Computed values

LiBe4 in P-3m1 by DFT (PBEsol) -> energy of formation 0.11 eV per atom
LiCu<sub>5</sub>Be(BF<sub>4</sub>)F<sub>12</sub> in No. 2 by r²SCAN+rVV10 -> energy of formation -2.38 eV per atom
CaSnF<sub>6</sub> in No. 148 by r2SCAN meta-GGA -> energy of formation -3.32 eV per atom
CsZnPO<sub>4</sub> (caesium zinc phosphate) in No. 62 by r2SCAN meta-GGA -> energy of formation -2.30 eV per atom
MgPdPtSn<sub>2</sub> in No. 156 by r2SCAN meta-GGA -> energy of formation -0.58 eV per atom
InSnTeI in No. 31 by vdW-DF3-opt2 -> energy of formation -0.38 eV per atom
CuTiS2 in Pm by r²SCAN+rVV10 -> energy of formation -1.09 eV per atom
LiGe<sub>2</sub>As<sub>3</sub> in No. 44 by r2SCAN meta-GGA -> energy of formation -0.20 eV per atom
Ti2Cu in I4/mcm by r²SCAN+rVV10 -> energy of formation -0.01 eV per atom [expt.: Ti2Cu (I4/mmm): formation enthalpy -24.6 kJ/mol, or -0.08499 eV/atom (calorimetry)]
InOF (indium oxyfluoride) in No. 70 by r2SCAN meta-GGA -> energy of formation -2.30 eV per atom
NaBeSb in No. 194 by r2SCAN meta-GGA -> energy of formation -0.30 eV per atom
alpha-selenium(IV) oxide by r2SCAN meta-GGA -> energy of formation -0.70 eV per atom [expt.: formation enthalpy -225 kJ/mol (298 K)]
Ta<sub>3</sub>CN in No. 156 by r2SCAN meta-GGA -> energy of formation -0.83 eV per atom
Pd<sub>2</sub>PtH<sub>2</sub> in No. 36 by r2SCAN meta-GGA -> energy of formation -0.04 eV per atom
Li<sub>2</sub>PtAl in No. 216 by r2SCAN meta-GGA -> energy of formation -0.73 eV per atom
NaZnInTe<sub>3</sub> in No. 4 by r2SCAN meta-GGA -> energy of formation -0.67 eV per atom
Mg<sub>2</sub>Al<sub>2</sub>Se<sub>5</sub> in No. 164 by optB86b-vdW -> energy of formation -1.05 eV per atom
Y<sub>3</sub>Sc<sub>3</sub>ReTe<sub>2</sub> in No. 189 by DFT (PBE) -> energy of formation -0.71 eV per atom
Pt<sub>4</sub>Zn<sub>5</sub>Ge<sub>3</sub> in No. 215 by r2SCAN meta-GGA -> energy of formation -0.40 eV per atom
PtCdSn in No. 216 by DFT (PBE) -> energy of formation -0.40 eV per atom
NaTlO in No. 160 by r²SCAN+rVV10 -> energy of formation -1.09 eV per atom
alpha-quartz germania by r2SCAN meta-GGA -> energy of formation -1.76 eV per atom [expt.: formation enthalpy -551 kJ/mol (hexagonal, 298 K)]
Pr4O5Se in Pm by r2SCAN meta-GGA -> energy of formation -3.32 eV per atom
WI4Cl2 in P-1 by r²SCAN+rVV10 -> energy of formation -0.43 eV per atom